Formula	Space group	Case	Method	Remark	Result	measured
cubic Y₃ScHg₄	No. 229	-	PET-OMat-S (machine-learned potential)	-	formation enthalpy -0.5 eV atom⁻¹	-
HfGeSi<sub>2</sub>O<sub>8</sub>	#10	-	DFT-PBE	-	directional harmonic mean hole mass ⟨1/m<sub>h</sub>*⟩⁻¹ 1.578 m_e	-
Sr2SnTiO6	I4/m	-	SevenNet-l3i5 (machine-learned potential)	-	formation enthalpy -2.7 eV atom⁻¹	-
SnSc<sub>2</sub>Te<sub>4</sub>	#166	-	rev-vdW-DF2	-	CBM effective mass 1.00 m_e	-
RbK2Mn2F7	I4/mmm	+0.5% biaxial strain in the (001) plane	DFT (r2SCAN)	not the ground state	lowest zone-centre optic mode frequency (negative when imaginary) 61.33 1/cm	-
ordered TiSi<sub>0.75</sub>Ge<sub>0.25</sub>	#69	[001] axis strained by +2.4%, remaining dimensions unchanged	LAK	-	density of states within about 0.2 eV of the Fermi energy 0.551 states/eV per atom	-
WVSe<sub>2</sub>Te<sub>2</sub>	-	two-dimensional (2D) nanosheet, uniaxial Δa/a<sub>0</sub> = +1.5%, with a the shortest lattice vector	PW91	-	density of states within about 0.2 eV of the Fermi energy 0.511 states/eV per atom	-
NbP	#109	-	PET-OMAD-S (machine-learned potential)	-	G<sub>Hill</sub> 92.13 GPa; Hill Young's modulus E<sub>H</sub> 235.4 GPa; C11 288.3 GPa; C12 153.4 GPa; C13 121.0 GPa; C33 237.2 GPa	C11 350 GPa (tetragonal non-centrosymmetric, single crystal, 77 K, ultrasound pulse-echo), C33 280 GPa (tetragonal, 1.8 K, ultrasound pulse-echo with density)
AgNiSn	#139	-	PET-OMat-S (machine-learned potential)	-	bulk modulus B 104 GPa	-
ScBiFe<sub>2</sub>O<sub>6</sub>	#146	-	SevenNet-l3i5 (machine-learned potential)	-	lowest zone-centre optic mode frequency (negative when imaginary) 114.5 1/cm	-
trigonal Se	P3221	-	CHGNet 0.3.0 (machine-learned potential)	doubtful: it includes the strain energy of another functional's geometry	energy relative to the C2/m phase -179.4 meV per atom	-
ordered Hf<sub>0.5</sub>Zr<sub>0.25</sub>Ti<sub>0.25</sub>O<sub>2</sub>	#25	+3% [100] uniaxial strain	DFT-PBE	-	maximum distance from Hf to its first-shell neighbors 2.169 Å; strain averaged over the two transverse directions -0.892 %	-
ordered Ba<sub>0.5</sub>Sr<sub>0.5</sub>PbO<sub>3</sub>	#225	-	MACE-MPA-0 (machine-learned potential)	-	lowest zone-centre optic mode frequency (negative when imaginary) -185.2 1/cm	-
Ga2Al2N3As	Pm	+1% uniaxial strain along [100]	DFT-PBE	-	calculated bandgap 0.0 eV	-
CsGe	Cmcm	-	DFT-PBEsol	-	calculated bandgap 0.0 eV	-
ordered Ta<sub>1.5</sub>Nb<sub>1.5</sub>Ga	#25	-	DFT-PBEsol	-	formation enthalpy -0.2 eV atom⁻¹	-
Cd<sub>5</sub>HgS<sub>3</sub>Se<sub>3</sub>	#8	(001) biaxial strain, ε = +3%	HSE06@PBE	-	calculated bandgap 1.2 eV	-
ordered PdTe<sub>0.5</sub>Se<sub>1.5</sub>	#4	-	DFT-PBEsol	-	volume per atom 21 Å³ per atom	-
cubic KCdF<sub>3</sub>	#221	-	SevenNet-0 (machine-learned potential)	-	longitudinal acoustic velocity (polycrystalline average) 4.548 km/s; isotropic aggregate V<sub>S</sub> 2.268 km/s; Θ<sub>D</sub> (elastic) 289.5 K	-
NaCl-type LiI	-	-	DFT (r2SCAN)	-	calculated minimum direct band gap 5.233 eV	band gap 5.9 eV
Ta<sub>2</sub>TiVC<sub>4</sub>	#10	(010) biaxial strain, ε = -1%	DFT-PBEsol	-	cell parameter a 5.237 Å; cell length b 3.093 Å; c-axis length 5.279 Å; mass density 10.49 g/cm^3; average nearest-neighbor distance ⟨d<sub>NN</sub>⟩ 2.135 Å; minimum first-shell distance around Ta 2.169 Å	-
ordered MnGeSe<sub>1.5</sub>Te<sub>0.5</sub>	#6	-1.6% [100] uniaxial strain	rev-vdW-DF2	-	density of states within about 0.2 eV of the Fermi energy 0.288 states/eV per atom; spin polarization ratio near the Fermi energy -16.57 %; maximum local spin moment 4.254 μB; elastic strain energy 1.117 meV per atom; longitudinal stress in uniaxial tension (+) or compression (−) -1.010 GPa	-
ordered SrHf<sub>0.5</sub>Zr<sub>0.5</sub>O<sub>3</sub>	#12	-	optB88-vdW	doubtful	directional harmonic mean hole mass ⟨1/m<sub>h</sub>*⟩⁻¹ 2.232 m_e	-
wurtzite InSb	P63mc	+2% biaxial strain in the (11-20) plane	DFT (LDA)	-	lowest zone-centre optic mode frequency (negative when imaginary) 32.33 1/cm	-